Simulation summary

Eu3Pd3Bi4 (I-43d) was studied in PBE+U, where its maximum spin magnetic moment on a single atom equals 6.730 Bohr magnetons.

Within PBE+U, CrAlNaO4 (No. 198) is found to have a maximum spin magnetic moment on a single atom of 1.950 Bohr magnetons.

Ti2Cl3I3 (Pm) (+0.75% uniaxial strain along [010]) was studied in vdW-DF-cx, where its maximum spin magnetic moment on a single atom equals 0.001 Bohr magnetons, its E_strained − E_unstrained equals 0.150 meV/atom and its stress along the uniaxial loading direction (positive for tension) equals 0.408 GPa.

Pr2O3 (No. 191) was studied in DFT-HSE06, where its maximum spin magnetic moment on a single atom equals 1.898 Bohr magnetons.

SnFeBaTe4 (No. 82) was studied in DFT-PBE, where its maximum spin magnetic moment on a single atom equals 3.119 Bohr magnetons.

Within PBE+U, Mn2SrBa3O6 (No. 9) is found to have a maximum spin magnetic moment on a single atom of 4.440 Bohr magnetons.

FeNaO2 (No. 12) (+1% biaxial strain in the (100) plane, other dimensions held) was studied in WC+U, where its maximum spin magnetic moment on a single atom equals 4.168 Bohr magnetons. When unstrained FeNaO2 (β, Pna21) is measured, the ordered moment is 4.2 μB (for Fe, 290 K).

Within LAK, MnCdTe2 (No. 47) is found to have a maximum spin magnetic moment on a single atom of 4.323 Bohr magnetons.

Within vdW-DF-cx, Zn3MnSeTe3 (No. 38) (at 4 GPa) is found to have a maximum spin magnetic moment on a single atom of 4.343 Bohr magnetons.

Within DFT-r2SCAN, CrCoAg2F7 (No. 74) is found to have a maximum spin magnetic moment on a single atom of 2.900 Bohr magnetons.

A 2D slab of NiO8F2 was studied in DFT-PBE, where its maximum spin magnetic moment on a single atom equals 1.379 Bohr magnetons.

Within DFT-PBE, MnAs2O6 (No. 162) (-2.4% uniaxial strain along [11-20], other dimensions held) is found to have a maximum spin magnetic moment on a single atom of 4.511 Bohr magnetons, an E_strained − E_unstrained of 6.849 meV/atom and a stress along the uniaxial loading direction (positive for tension) of -8.029 GPa.

Within DFT (LDA), CrAgSeTe (No. 160) is found to have a maximum spin magnetic moment on a single atom of 2.799 Bohr magnetons, an arithmetic mean of the Voigt and Reuss shear moduli of 24.71 GPa, a Hill-averaged Young's modulus of 66.60 GPa, an elastic modulus C11 of 95.78 GPa, an elastic modulus C12 of 43.96 GPa and an elastic modulus C13 of 61.57 GPa.

Within DFT (LDA), MnCsF3 (No. 221) (on the lattice of CsTiF3) is found to have a maximum spin magnetic moment on a single atom of 4.429 Bohr magnetons. Experiment gives unstrained MnCsF3 (Pm-3m) an ordered moment of 4.77 μB (for Mn, 10 K, neutron powder diffraction).

Mn2STe (No. 6) (+1.5% uniaxial strain along [100]) was studied in r2SCAN+rVV10, where its maximum spin magnetic moment on a single atom equals 4.085 Bohr magnetons.

Sr2GeMnO6 (No. 164) (at 6 GPa) was studied in PBE+U (remark: not the ground state), where its maximum spin magnetic moment on a single atom equals 2.839 Bohr magnetons.

Within LDA+U, MnCl2 (C2/m) is found to have a maximum spin magnetic moment on a single atom of 4.584 Bohr magnetons.

gaspéite (NiCO3) was studied in DFT (LDA), where its maximum spin magnetic moment on a single atom equals 1.444 Bohr magnetons. Experiment gives it an ordered moment of 1.9 μB (for Ni, at 4.5 K, by neutron diffraction, on a powder).

GaFeMgO4 (No. 37) was studied in DFT-r2SCAN, where its maximum spin magnetic moment on a single atom equals 4.080 Bohr magnetons.

Within DFT-PBE, Sn2FeMn5 (No. 38) (at 15 GPa) is found to have a maximum spin magnetic moment on a single atom of 1.713 Bohr magnetons.

Within DFT-PBE, fcc Fe (No. 225) (remark: not the ground state) is found to have a maximum spin magnetic moment on a single atom of 1.003 Bohr magnetons, a polycrystalline transverse sound velocity of 4.002 km/s and an elastic Debye temperature θD of 601.8 K. As measured, it has an ordered moment of 0.7 μB (γ (fcc), for Fe, approximate, metastable γ-Fe at low temperature). As measured, Fe (Im-3m) has a transverse speed of sound of 3.24 km/s (polycrystal, 295 K). As measured, Fe (phase not stated) has a Debye temperature of 470 K (mostly from low-temperature calorimetry).

Within PBE+U, Mn2LuBaO6 (No. 65) is found to have a maximum spin magnetic moment on a single atom of 3.640 Bohr magnetons.

VNiSbO6 (No. 9) was studied in r2SCAN+rVV10 (remark: not the ground state), where its maximum spin magnetic moment on a single atom equals 1.585 Bohr magnetons.

NiCs2O2 (No. 139) (on the lattice of Rb2NiO2) was studied in LAK, where its maximum spin magnetic moment on a single atom equals 1.310 Bohr magnetons.